Simulation summary

PBEsol run on AlInO₃ [R3m] finished: computed VBM–CBM gap = 2.1 eV
PBEsol run on Cd₃In [Immm] finished: first-shell In bond distance (max.) = 3.231 Å
PBE run on O₅V₂ [I4/mmm] finished: volume per atom = 16 Å3/atom; vs experimental value: O5V2 (Pmmn): volume 12.91 Å³/atom (diffraction)
r2SCAN run on AlBiO₃ [R3m] finished: volume per atom = 11 Å3/atom
PBE+U run on EuCo2Ga3 [Cmcm] finished: volume per atom = 17 Å3/atom; vs experimental value: volume 16.84 Å³/atom (diffraction)
SevenNet-l3i5 (machine-learned potential) run on Ag₂AsLi [Fm-3m] finished: lowest zone-center optical phonon frequency (negative if imaginary) = 38.40 1/cm
PBEsol run on ordered Na₀.₅Li₀.₅FeP [P4mm] finished: density = 3.824 g/cm^3, avg. NN distance r_NN = 2.388 Å, unit-cell parameter a = 3.704 Å, unit-cell edge length c = 6.444 Å, mean P-site bond distance (CN = 4) = 2.189 Å
PBE run on berlinite AlPO4 [P3121], +2% biaxial strain in the (0001) plane finished: volume per atom = 14 Å3/atom; vs experimental value: unstrained AlPO4 (P3121): volume 12.86 Å³/atom (diffraction)
LAK run on PbSO3 [P21/m] (remark: doubtful) finished: m_e* = 0.71 m_0
PBE0 run on AlAs₂In₂Sb [P3m1], (0001) plane strained biaxially by +1.6%, remaining dimensions unchanged finished: computed VBM–CBM gap = 0.0 eV
PBE+D3(BJ) run on S₄SnV [P-3m1], ε_[1-100] = +1%, uniaxial finished: electronic DOS in a window of about ±0.2 eV centered on the Fermi energy = 0.315 states/eV per atom, spin polarisation in the vicinity of the Fermi level = 89.56 %, largest atomic spin magnetic moment = 1.124 μ_B, elastic strain energy = 0.747 meV per atom, uniaxial stress (tension positive) = 1.149 GPa
PBE run on Li₃NbS₄ [P-43m] finished: m_e* = 2.00 m_0